First-principles data

r²SCAN+rVV10 gives Rb$_{3}$Au$_{3}$PbTe in R3m a bulk modulus K of 21 GPa.
r²SCAN+U predicts that Ca$_{4}$Mn$_{2}$RuO$_{9}$ in P1 has a net spin moment of 0.00 Bohr magnetons per atom.
PBEsol, harmonic gives rhombohedral perovskite BiAlO$_{3}$ (element: Bi) a PBEsol frequency of the lowest zone-center optical mode (imaginary given as negative) of 81 cm^-1, a highest Γ-point phonon frequency without LO-TO splitting (PBEsol) of 718 cm^-1, a PBEsol frequency of the softest cell-doubling mode (negative values denote imaginary modes) of 56 cm^-1, a largest imaginary phonon frequency from PBEsol (shown as negative, 0 if none) of 0 cm^-1, a PBEsol highest phonon frequency ω$_{max}$ of 718 cm^-1 and a PBEsol mean phonon frequency ⟨ω⟩ of 349 cm^-1.
r²SCAN+D4 gives H2Si2O3 in R-3 a volume per atom of 12.2 A^3/atom. In experiments on it, the volume is 13.20 Å³/atom (diffraction).
r2SCAN predicts that ZrTaNi2Be2 in P-62m has a volume per atom of 13.2 A^3/atom.
r2SCAN predicts that ScBeP in P63/mmc has a G of 102 GPa and an E of 239 GPa.
PBE gives YCuB4 in Cmmm a ρ$_{calc}$ of 5.41 g cm⁻³, an energy relative to competing phases of 129 meV/atom, an E$_{coh}$ of 5.82 eV atom⁻¹ and an electronic DOS g(E$_{F}$) of 0.41 per eV per atom.
r2SCAN predicts that Ra$_{3}$Er$_{4}$O$_{9}$ in R-3 (remark: 4f moments left out) has a net spin moment of 0.00 Bohr magnetons per atom.
r2SCAN predicts that IrSi$_{2}$ in Fm-3m has a net spin moment of 0.00 Bohr magnetons per atom.
PBE predicts that SrLaTe$_{2}$ in R-3m has a volume per atom of 35.6 A^3/atom.
r²SCAN+rVV10 gives Mn$_{3}$Rh$_{4}$Sb in R-3m a ρ$_{calc}$ of 9.97 g cm⁻³, an energy relative to competing phases of -18 meV/atom, an E$_{coh}$ of 5.09 eV atom⁻¹ and an electronic DOS g(E$_{F}$) of 0.18 per eV per atom.
r2SCAN gives NiGaV$_{3}$Se$_{8}$ in R3m (remark: the magnetic order is undecided) a highest magnetic moment on any atom of 1.54 μB, a μ_0M_s of 0.00 T and a min(E$_{non}$-FM) − E$_{FM}$ of -2 meV per magnetic atom.
PBEsol predicts that Fe$_{3}$Zn in Pm-3m has a phonon contribution to the resistivity at T = 300 K along the best-conducting axis of 13.57 micro-ohm cm, an average phonon-limited current spin polarization of 49 %, a magnitude of the mean phonon-limited current spin polarization of 49 % and a largest phonon-limited transport spin polarisation along any direction of 49 %.
r²SCAN+rVV10 gives Hf(SeO$_{3}$)$_{2}$ in P2$_{1}$/c a net spin moment of 0.00 Bohr magnetons per atom.
r²SCAN+U predicts that Ce$_{3}$Th$_{2}$O$_{10}$ in C2/m has an E$_{f}$ of -3.97 eV atom⁻¹.
rev-vdW-DF2 gives InOCl in Pmmn a net spin moment of 0.00 Bohr magnetons per atom.
r²SCAN+D4 gives SeOBr$_{2}$ in P2$_{1}$ a lattice energy U$_{L}$ of 64.7 kJ mol⁻¹ and a crystal lattice energy with the vdW correction omitted of 37.1 kJ mol⁻¹.
r²SCAN+rVV10 predicts that CuMgI$_{3}$ in P-3m1 has a ρ$_{calc}$ of 5.02 g cm⁻³, an energy relative to competing phases of 6 meV/atom and an E$_{coh}$ of 2.87 eV atom⁻¹.
r2SCAN predicts that Ba2ZnPuO6 in Fm-3m has an E$_{f}$ of -2.73 eV atom⁻¹.
r²SCAN+rVV10 gives Tl$_{2}$CdSiS$_{4}$ in I-42m a volume per atom of 24.1 A^3/atom.
PBE gives AcTe in Pm-3m a net spin moment of 0.15 Bohr magnetons per atom.
r²SCAN+U gives Li$_{2}$CrO$_{3}$ in P-1 a highest magnetic moment on any atom of 1.56 μB, a μ_0M_s of 0.00 T and a min(E$_{non}$-FM) − E$_{FM}$ of -23 meV per magnetic atom.
r2SCAN predicts that Rb2PtF6 in P-3m1 has a bulk modulus K of 30 GPa.
HSE06 predicts that Cs$_{2}$Sn$_{2}$Te$_{3}$ in I2$_{1}$3 has a theoretical energy band gap of 1.24 eV.
r2SCAN gives LiSi2B in P212121 (no spin) a theoretical E$_{g}$^dir of 0.59 eV.
r²SCAN+U gives Rb$_{2}$NaMnCl$_{6}$ in I4/m a theoretical E$_{g}$^dir of 0.73 eV.
r2SCAN gives ZrTaB$_{4}$ in P6/mmm a ρ$_{calc}$ of 9.05 g cm⁻³, an E$_{coh}$ of 7.29 eV atom⁻¹ and an electronic DOS g(E$_{F}$) of 0.211 per eV per atom.
HSE06 predicts that CaHg4F10 in R-3m has a theoretical E$_{g}$^dir of 3.24 eV.
PBE gives Hf$_{2}$Bi in I4/mmm an E$_{f}$ of -0.08 eV atom⁻¹.
HSE06 gives K$_{2}$HgPb$_{4}$ in I-42m a theoretical E$_{g}$^dir of 0.78 eV.
r2SCAN gives Y$_{2}$Cu$_{2}$O$_{5}$ in Pna2$_{1}$ an E$_{f}$ of -2.47 eV atom⁻¹. Experimentally, it has a formation enthalpy of -2210 kJ/mol (powder, 298.15 K).
PBE predicts that Ta$_{3}$Os in Fm-3m (treated as non-magnetic) has an E$_{f}$ of -0.26 eV atom⁻¹.